DFT results

We ran PBEsol on OsSi4P4 in P1 (+1.5% uniaxial strain along [010]) and found that its volume is 16.8 Å³ per atom. When Zr2VMo3N6 in P312 is calculated with HSE06, the volume is 10.3 Å³ per atom. We ran SevenNet-l3i5 (machine-learned potential) on tetragonal Zr$_{2}$TiSn in P4/mmm and found that its volume is 21.1 Å³ per atom. We ran r2SCAN+SOC on Bi2Se3 in P21/m (-1.5% biaxial strain in the (100) plane) and found that its volume is 31.5 Å³ per atom. As measured, unstrained Bi2Se3 (R-3m) has a volume of 28.38 Å³/atom (diffraction). We ran SevenNet-l3i5 (machine-learned potential) on rhombohedral La$_{6}$CoO$_{12}$ in R$\bar{3}$ and found that its volume is 16.0 Å³ per atom. We ran LDA+SOC on WRh2 in Immm and found that its volume is 13.9 Å³ per atom. When PbS2 in I4/mcm is calculated with LAK, the volume is 25.0 Å³ per atom. When monoclinic Zn$_{3}$PdAg in C2/c (pressure: 5 GPa) is calculated with PET-OMAD-S (machine-learned potential), the volume is 13.8 Å³ per atom. We ran PET-OMAD-S (machine-learned potential) on hexagonal Zr$_{2}$InZn$_{6}$ in P6/mmm and found that its volume is 16.8 Å³ per atom. When cubic TiRuNiAl in F$\bar{4}$3m is calculated with PET-OMAD-S (machine-learned potential), the volume is 13.0 Å³ per atom. We ran r2SCAN on tetragonal Sc$_{3}$HfCu$_{2}$ in P4/mmm and found that its volume is 19.0 Å³ per atom. We ran PBEsol on rhombohedral Cd$_{2}$Hg$_{2}$ZnTe$_{5}$ in R3m and found that its volume is 33.0 Å³ per atom. We ran PBEsol on hexagonal La$_{2}$YScO$_{6}$ in P$\bar{6}$m2 and found that its volume is 19.3 Å³ per atom. We ran MACE-MPA-0 (machine-learned potential) on tetragonal TiMoGe in I4/mmm and found that its volume is 15.9 Å³ per atom. When rhombohedral La$_{2}$Ge$_{2}$Se in R$\bar{3}$m (pressure: 4 GPa) is calculated with PET-OMAD-S (machine-learned potential), the volume is 23.9 Å³ per atom. When orthorhombic Si$_{3}$C in Pmn2$_{1}$ (-0.5% equibiaxial strain in (100)) is calculated with PET-OMat-S (machine-learned potential), the volume is 14.8 Å³ per atom. We ran HSE06 on L12 Ni$_{3}$Ge in Pm$\bar{3}$m (+0.8% uniaxial deformation along [111]) and found that its volume is 11.0 Å³ per atom. When trigonal In$_{4}$Bi in P$\bar{3}$m1 (+0.8% uniaxial deformation along [1$\bar{1}$00]) is calculated with LDA, the volume is 26.3 Å³ per atom. When hexagonal CaTe in P6$_{3}$/mmc is calculated with CHGNet 0.3.0 (machine-learned potential), the volume is 33.1 Å³ per atom. As measured, CaTe (Fm-3m) has a volume of 31.93 Å³/atom (diffraction). When tetragonal AuZn in P4/nmm is calculated with HSEsol, the volume is 15.7 Å³ per atom. In the lab, AuZn (Pm-3m) shows a volume of 16.23 Å³/atom (diffraction). We ran r2SCAN+rVV10 on MnCo2Pd in P4mm and found that its volume is 12.7 Å³ per atom. We ran AM05 on MgZnS2 in I41/amd and found that its volume is 16.7 Å³ per atom. We ran PBE0 on rhombohedral HfSiC$_{2}$ in R3m and found that its volume is 13.0 Å³ per atom. We ran PET-OMat-S (machine-learned potential) on trigonal LiHgBiF$_{6}$ in P3 and found that its volume is 13.0 Å³ per atom. We ran r2SCAN on cubic LiCu$_{3}$ in Pm$\bar{3}$m and found that its volume is 11.5 Å³ per atom. When monoclinic Ca$_{3}$SnPb$_{2}$Te$_{6}$ in C2/m is calculated with r2SCAN-L, the volume is 33.3 Å³ per atom. We ran PET-OMat-S (machine-learned potential) on Ti4GePN2 in P-6m2 and found that its volume is 12.6 Å³ per atom. When ScO in P63/mmc is calculated with HSE06, the volume is 11.0 Å³ per atom. When orthorhombic MgGePAs in I2$_{1}$2$_{1}$2$_{1}$ is calculated with r2SCAN, the volume is 23.3 Å³ per atom. We ran PBEsol on CuMoO4-III in P-1 (-1.5% biaxial strain in the (010) plane) (remark: not the ground state) and found that its volume is 10.8 Å³ per atom. Experiment gives unstrained CuMoO4 (P-1) a volume of 11.13 Å³/atom (diffraction). When tetragonal ordered Ba$_{0.5}$Sr$_{0.25}$Ca$_{0.25}$ in P4mm is calculated with r2SCAN, the volume is 57.1 Å³ per atom. When cubic Sr$_{4}$As in Pm$\bar{3}$m is calculated with PBEsol, the volume is 45.4 Å³ per atom.